First-principles data

| Formula | Symmetry | System | Method | Mean atomic volume [Å³ per atom] | experiment |
|---|---|---|---|---|---|
| Sn3SiGe4 | Cm | - | MACE-MPA-0 (machine-learned potential) | 27 | - |
| copper indium oxide | P63/mmc | - | MACE-MPA-0 (machine-learned potential) | 14 | CuInO2 (R-3m): volume 13.60 Å³/atom (diffraction) |
| HgZnSe2 | R3m | (11-20) in-plane biaxial strain of +1.6% | PBE | 27 | - |
| CsGeI3 | P4/mbm | - | PBE | 43 | CsGeI3 (R3m): volume 42.79 Å³/atom (293 K, diffraction) |